DFT results

LAK run on TaNbCo2Al4 (P-4m2) finished: calculated band gap = 0.00 eV
HSE run on PbO (P63mc) finished: calculated band gap = 2.32 eV [lab value: PbO (tetragonal alpha-PbO (litharge), P4/nmm): band gap 1.8 eV (single crystal, reflectivity)]
HSE06+D3(BJ) run on C8H18N4O6 (P21/c) finished: calculated band gap = 5.24 eV
HSEsol run on Sc5Sb4S (I4/mmm) finished: calculated band gap = 0.00 eV
GGA-PBEsol run on elemental tin (Cmcm) finished: calculated band gap = 0.00 eV [lab value: Sn (α, Fd-3m): band gap 0.0 eV (0 K)]
LDA run on GaAl3AsSb3 (P3m1) finished: calculated band gap = 0.00 eV
LDA run on magnesium boronitride (P4/mmm), -2% biaxial strain in the (001) plane finished: calculated band gap = 0.49 eV
GFN1-xTB (tight binding) run on GeSiC (P-3m1), -1.2% biaxial strain in the (0001) plane finished: calculated band gap = 0.00 eV
HSE run on In4AlP4As (R3m), +1% biaxial strain in the (11-20) plane finished: calculated band gap = 1.18 eV
HSE06+D3 run on 1T-hafnium(IV) sulfide, -2% uniaxial strain along [0001] finished: calculated band gap = 1.88 eV [lab value: unstrained HfS2 (1T layered, P-3m1): band gap 2.0 eV]
HSE run on LaCoPtSi2 (P4/nmm), spins alternating (100) planes finished: calculated band gap = 0.00 eV
evGW0@r²SCAN run on perfluoromethane phase II, +1.5% biaxial strain in the (001) plane finished: calculated band gap = 15.16 eV
HSE run on MgBi2O4 (C2/m) finished: calculated band gap = 2.82 eV
SOGGA11 run on PtV2S6 (C2/m), +2% uniaxial strain along [010] finished: calculated band gap = 0.00 eV
HSE run on Pb2Hg2S3Te (Pmmm) finished: calculated band gap = 0.00 eV
HSE run on CdFeC2O6 (R-3), no spin finished: calculated band gap = 3.76 eV
HSE run on Y4NiGa3 (Imm2) finished: calculated band gap = 0.00 eV
GGA-PBEsol run on ordered Ga0.8Al0.2P (R3m), +0.8% biaxial strain in the (0001) plane finished: calculated band gap = 1.42 eV
HSE run on Co3Fe2Pt (P3m1) finished: calculated band gap = 0.00 eV
GGA-PBEsol run on ZrGeO4 (P4/nbm), +1% biaxial strain in the (001) plane finished: calculated band gap = 3.51 eV
PBEsol+SOC run on Y2Pt4ZnGa3 (P-4m2) finished: calculated band gap = 0.00 eV
HISS run on Zr2InN MAX phase, +0.5% uniaxial strain along [0001] finished: calculated band gap = 0.00 eV
HSE06+D3(BJ) run on C23H12F3NO6S4 (P-1), at 2 GPa (remark: doubtful: the cell isn't fully relaxed) finished: calculated band gap = 1.64 eV
HSE run on SnSi7C2Ge6 (R3m), +1.6% biaxial strain in the (0001) plane finished: calculated band gap = 0.00 eV
optB86b-vdW run on PdTe2Br6 (P-1), at 6 GPa finished: calculated band gap = 0.29 eV
LC-ωPBE run on gamma-Ba4Ta2O9 (P63/m), +2.4% uniaxial strain along [1-100] finished: calculated band gap = 10.96 eV
HSE run on Mg3Zn2S2Te3 (Imm2) finished: calculated band gap = 2.39 eV
r²SCAN run on BaGa2SnO6 (P4/mmm) finished: calculated band gap = 0.00 eV
WC run on SrCd2As2 (P-3m1) (remark: doubtful: the gap is so narrow that the bands may be crossed or inverted) finished: calculated band gap = 0.04 eV
r²SCAN-L run on TlOI (Pmmn) (remark: doubtful: the gap is so narrow that the bands may be crossed or inverted) finished: calculated band gap = 0.13 eV
PBEsol+DMFT run on Pd3InSn2 (P-6m2), at 1 GPa finished: calculated band gap = 0.00 eV
GGA-PBEsol run on MgPtNiIn (F-43m), +1% uniaxial strain along [111] finished: calculated band gap = 0.00 eV